DFT results

At the rev-vdW-DF2 level, InTi₂N in R3̄m, no. 166 (on the lattice of Hf2InN) shows an average DOS within approximately ±0.2 eV of the Fermi level of 0.651 states/eV per atom and an average Fermi velocity of 2.714 10⁵ m/s.

At the PET-OMat-S (machine-learned potential) level, OsTeSe in Pmn21 shows a volume of 21.3 Å³/atom.

According to GGA-PBEsol, SrCa3Mg6Ga2 in R3m has a volume of 25.8 Å³/atom.

According to LDA, HfSSe in C2/m, no. 12 (on the lattice of PtSSe) has an average DOS within approximately ±0.2 eV of the Fermi level of 0.083 states/eV per atom.

At the r²SCAN+D4 level, beta-gallium(III) oxide (+2.4% biaxial strain in the (100) plane) shows a volume of 10.6 Å³/atom. In the lab, unstrained Ga2O3 (C2/m) shows a volume of 10.44 Å³/atom (273 K, diffraction).

According to r²SCAN+rVV10, TiNbGe in I4/mmm, no. 139 (on the lattice of NbNiGe) has a calculated band gap Eg of 0.00 eV.

According to HSE, RbPCl₃F in P1, no. 1 has a minimum optical phonon frequency ω_min at the Γ point (imaginary modes negative) of 36.11 1/cm.

At the HSE06+D3(BJ) level, Ti2TaS5Se in P3m1 (at 6 GPa) shows a calculated band gap Eg of 0.00 eV.

According to LDA, Ga₄SeTe₅ in R3̄m, no. 166 has a volume of 24.7 Å³/atom.

According to r²SCAN+rVV10, ScNiGe in P-62m has a formation enthalpy of -0.82 eV atom⁻¹.

According to HSE, NiAs-type BaO in P63/mmc has a calculated band gap Eg of 3.77 eV. Experimentally, BaO (phase not stated) has a band gap of 3.98 eV (2 K, direct, at X).

At the r²SCAN level, AlGaCdSTe₃ in P1, no. 1 shows a static dielectric constant of 10.1.